First-principles data

V2AlC MAX phase in P63/mmc by vdW-DF-cx => elastic constant C33 336 GPa, elastic constant C44 156 GPa, elastic constant C66 137 GPa
Nb2K4S11 in Pca2_1, No. 29, geometry from r2SCAN plus rVV10 nonlocal correlation by B3LYP => calculated least direct gap 2.69 eV
Sn2Na3ClF6 in R-3c, No. 167 by r2SCAN0 => calculated band gap 5.2 eV [lab value: optical gap 3.88 eV (UV-vis-NIR diffuse reflectance edge)]
C15 Ir2Lu by MS2 => lattice constant a 7.423 Å [lab value: a = 7.443 Å (C15)]
AgTlSe2 in P-31m, No. 162 by r2SCAN+D3 => net magnetic moment 0.0 μB per atom
cubic SnMg2 by HSE06+D3 => calculated least direct gap 2.34 eV [lab value: smallest direct gap 1.2 eV]
vacancy-ordered double perovskite Cs2TeBr6 by AM05 => formation energy -1.1 eV per atom
alamosite (PbSiO3) by BLYP => formation energy -2.3 eV per atom [lab value: formation enthalpy -1146 kJ/mol (monoclinic)]
FeNaO2 in Pna2_1, No. 33 by revPBE+D3 => volume 14 Å³ per atom [lab value: volume 13.60 Å³/atom (diffraction)]
Cs5P5Se12 in P-4, No. 81 by PBEsol => lattice constant a 13.875 Å, lattice constant c 7.472 Å [lab value: a = 13.968, c = 7.546 Å (292 K, diffraction)]
hcp Mg by RPBE => isotropic shear modulus 17.7 GPa, isotropic Young's modulus 45.4 GPa, isotropic Poisson's ratio 0.280, elastic constant C11 58.8 GPa, elastic constant C12 25.2 GPa, elastic constant C13 20.1 GPa [lab value: shear modulus 17 GPa (approximate engineering value), Young's modulus 44 GPa (tensile), Poisson's ratio 0.29 (isotropic), C11 59.3 GPa (single crystal), C12 26.12 GPa (hexagonal, single crystal, 298 K), C13 21.6 GPa (at room temperature, on a single crystal)]
MgCu2 in Fd-3m by revTPSS => volume 14 Å³ per atom [lab value: volume 14.42 Å³/atom (diffraction)]
PdCs2Se8 in I4_1/acd, No. 142 by HSE06+D3 => calculated band gap 2.1 eV
schreibersite (Fe3P) by vdW-DF-cx => lattice constant a 8.935 Å, lattice constant c 4.330 Å [lab value: a = 9.102, c = 4.459 Å (295 K, powder X-ray diffraction)]
CoB in Pnma, No. 62 by HSEsol => spin moment of Co 0.00 μB
Ni2TiIn in Fm-3m by r2SCANh => net magnetic moment 0.0 μB per atom
Ni3P in I-4, No. 82 by r2SCAN, Reuss's bound at 300 K => bulk modulus 208 GPa [lab value: bulk modulus 195 GPa (schreibersite, 298 K, isothermal, 3rd-order Birch-Murnaghan fit, powder and single-crystal data combined, synchrotron XRD compression)]
GaF3 in R-3c by HSE06 => calculated least direct gap 7.51 eV [lab value: band gap 9.8 eV]
ZrGeTe4 in Cmc21 by MS2 => lattice constant a 3.984 Å, lattice constant b 16.317 Å, lattice constant c 10.969 Å [lab value: a = 3.979, b = 15.93, c = 10.996 Å (150 K, diffraction, on the paper's own axes)]
211 MAX phase AlTa2C by vdW-DF2 (remark: without LO-TO splitting) => highest zone-center phonon frequency 603 cm⁻¹
Yb2CdS4 in Fd-3m by PBE+D3 => formation energy -1.4 eV per atom
rutile OsO2 by revPBE+D3 => spin moment of Os 0.00 μB
Ti2AlN in P63/mmc by rVV10 => isotropic shear modulus 118 GPa, isotropic Young's modulus 283 GPa, isotropic Poisson's ratio 0.198, elastic constant C11 308 GPa, elastic constant C12 68.1 GPa, elastic constant C13 90.6 GPa [lab value: shear modulus 124 GPa (MAX phase, hexagonal), Young's modulus 277 GPa (211 MAX phase), Poisson's ratio 0.18 (MAX phase, hexagonal)]
pseudo-hollandite Cr5TlSe8 by vdW-DF-cx => formation energy -0.5 eV per atom